First-principles data

Calculations on fluorite-type barium chloride with r²SCAN0 yield a calculated smallest direct band-gap energy E_g,dir of 7.91 eV, a density of 3.51 g/cc and an E_compound − E_competing phases of -2972 meV atom⁻¹. Measurements on BaCl2 (Pnma) find a density of 3.856 g/cm³ (listed as specific gravity).

With AFQMC on cohesion (with the RPA's size correction), we obtain for GeO₆SrTe in #149 an E_coh (AFQMC) of 4.72 eV per atom and a proportion of the cohesion energy arising from correlation effects of 47 %.

With DFT-HSE06, we obtain for Al₃InTe₆ in #1 a net magnetic moment μ of 0.00 Bohr magnetons per atom.

With vdW-DF-cx, we obtain for BiCaI₆K in #5 a formation energy per atom of -1.05 eV per atom.

With DFT-r2SCAN, we obtain for ReScV in #74 a highest magnetic moment on any atom of 0.93 μ_B, a spontaneous magnetization of 0.00 T, an absolute spin polarisation at the Fermi level of 0.0 % and an energy by which FM order is favored over the best competing order of -3 meV per magnetic atom.

Calculations on Ca₂Mn₆P₆Sr in #148 with r²SCAN+rVV10 yield a highest magnetic moment on any atom of 3.83 μ_B, a spontaneous magnetization of 0.00 T and an energy by which FM order is favored over the best competing order of -403 meV per magnetic atom.

With r²SCAN+rVV10, we obtain for K₃S₄Ta in #217 a cell volume per atom of 28.2 A^3/atom. Experiment gives K3S4Ta (Pnma) a volume of 29.71 Å³/atom (293 K, diffraction).

With r²SCAN+rVV10, we obtain for H₃NaNi in #221 a formation energy per atom of -0.23 eV per atom.